Simulation summary

Sn₃GeSi (R3m, rhombohedral), applied [11̄00]–[0001] shear of +1.8%; r2SCAN (remark: without LO-TO splitting); highest optical phonon frequency at Γ: 360 cm-1
c-BN, +1% equibiaxial strain in (111); PBEsol; lowest zone-center optical phonon frequency (negative if imaginary): 1013 cm-1; Tr(κL)/3 at 300 K: 778.5 W/m-K; phonon thermal conductivity κph in the plane normal to c at 300 K: 768.0 W/m-K; lattice thermal conductivity κL along c at 300 K: 799.7 W/m-K; mean κ_lat of the monoisotopic crystal at T = 300 K: 1634 W/m-K; vs observed: unstrained BN (F-43m): thermal conductivity = 760 W/(m K) (300 K); unstrained BN (cubic, F-43m): thermal conductivity = 760 W/(m K) (300 K); unstrained BN (zincblende, F-43m): thermal conductivity = 7.6 W/(cm K) (298 K)
ZnPd₂Cu (Fm3̄m, cubic), -0.8% equibiaxial strain in (110); r2SCAN; lowest zone-center optical phonon frequency (negative if imaginary): 157.2 cm-1
Ta₄GaC₂P (P6̄m2, hexagonal); HSE06; compression modulus: 227 GPa
Sr₂CaAl (P4mm, tetragonal); vdW-DF; single-crystal elastic constant C33: 24.70 GPa; single-crystal elastic constant C44: 14.95 GPa; isotropic Poisson ratio (VRH): 0.313; isotropic aggregate VP: 3.720 km/s; transverse elastic wave velocity in the polycrystal: 1.942 km/s; θD from the mean sound velocity: 190.1 K
Co4Al3Si (P4/mmm); PET-OMat-S (machine-learned potential); compression modulus: 183 GPa
Ti4Cu (I4/m); SOGGA; density of electronic states g(E) within roughly 0.2 eV on either side of the Fermi level: 1.479 states/eV per atom
Cs₂Pb₂I₄ClBr (Amm2, orthorhombic); r2SCAN; computed VBM–CBM gap: 1.96 eV
Sc₂Ti₃N₄ (P3̄m1, trigonal); r2SCAN+rVV10; volume: 11.1 Å3/atom
V₄W (I4/m, tetragonal); PET-OMat-S (machine-learned potential); volume: 14.0 Å3/atom
BaHfAs₂O₈ (C2/m, monoclinic); SevenNet-0 (machine-learned potential); compression modulus: 49 GPa
ZrIrPdAl (F-43m); rev-vdW-DF2 (remark: doubtful: it includes the strain energy of another functional's geometry); ΔHf: -0.82 eV/atom
TaNbSi₂As₂ (P4mm, tetragonal); PBEsol; lowest zone-center optical phonon frequency (negative if imaginary): 99.08 cm-1; ρph(300 K) in the ab plane: 40.08 uOhm cm; c-axis ρe-ph at 300 K: 46.13 uOhm cm; λe-ph: 0.186; mean free path le of conduction electrons at 300 K: 10.94 nm
HfZrMoIr (F-43m); HSE06; volume: 17.5 Å3/atom
Lu₃Bi₂SbO₆ (C2/m, monoclinic); r2SCAN; avg. distance from Bi to its 2 NNs: 2.371 Å; avg. distance from Sb to its 2 NNs: 2.321 Å
Sr3ZnMg3Si2 (P-62m); PBEsol; compression modulus: 42 GPa
In₂Al₂PBi₃ (P3m1, trigonal); PET-MAD-S 1.6 (machine-learned potential); Hill shear modulus: 21.41 GPa; E_VRH: 55.45 GPa; single-crystal elastic constant C11: 74.05 GPa; single-crystal elastic constant C12: 32.12 GPa; single-crystal elastic constant C13: 25.31 GPa; single-crystal elastic constant C33: 92.82 GPa
MgZrCuAg (F4̄3m, cubic); LDA; volume: 16.6 Å3/atom
CaSiN2 (I-42d); r2SCAN; ΔHf: -1.43 eV/atom
Ca3AuN (Pm-3m); HSE03+SOC; lowest zone-center optical phonon frequency (negative if imaginary): 69.61 cm-1
Ca2MgZn3 (R-3m); PET-MAD-S 1.6 (machine-learned potential); ΔHf: -0.23 eV/atom
Cu₂ScAlO₄ (R3̄m, rhombohedral), superlattice with a 2 + 2 repeat; rigid-ion Morse (force field); volume: 11.3 Å3/atom
Be₃ZnS₂Se₂ (R3m, rhombohedral), -1.5% equibiaxial strain in (0001); PBEsol (remark: without LO-TO splitting); highest optical phonon frequency at Γ: 619 cm-1
CdZnSn (P6₃mc, hexagonal); PBEsol; lowest zone-center optical phonon frequency (negative if imaginary): 41.98 cm-1
AgAlS₂ (P3m1, trigonal), -0.8% equibiaxial strain in (112̄0); HSE06+BSE; refractive index at λ = 589 nm from the Bethe–Salpeter equation: 2.985; vs observed: unstrained AgAlS2 (chalcopyrite, I-42d): refractive index = 2.3
Pd₃CuSn₂ (P4/mmm, tetragonal); HSE06; ΔHf: -0.47 eV/atom
B₂CS (I4̄2d, tetragonal); PET-OMat-S (machine-learned potential); volume: 8.9 Å3/atom
Cs₄K₂Rb₂Se₃S (Fmm2, orthorhombic); AM05 (remark: doubtful: it includes the strain energy of another functional's geometry); ΔHf: -1.01 eV/atom
Sc₆Bi₂PS₃ (C2/m, monoclinic); PBEsol; density of electronic states g(E) within roughly 0.4 eV on either side of the Fermi level: 0.438 states/eV per atom; Hill shear modulus: 49.19 GPa; E_VRH: 123.7 GPa; isotropic Poisson ratio (VRH): 0.258; isotropic aggregate VP: 5.182 km/s; transverse elastic wave velocity in the polycrystal: 2.961 km/s
MgH2CdO2Cl2 (P3m1); MACE-MPA-0 (machine-learned potential); volume: 14.7 Å3/atom
TaGaSeCl₄ (C2, monoclinic), -3% [100] uniaxial strain; r2SCAN+rVV10; elastic strain energy: 1.637 meV/atom; uniaxial stress (tension positive): -0.644 GPa
CdGePAs (R3m, rhombohedral); PBEsol (remark: without LO-TO splitting); highest optical phonon frequency at Γ: 364 cm-1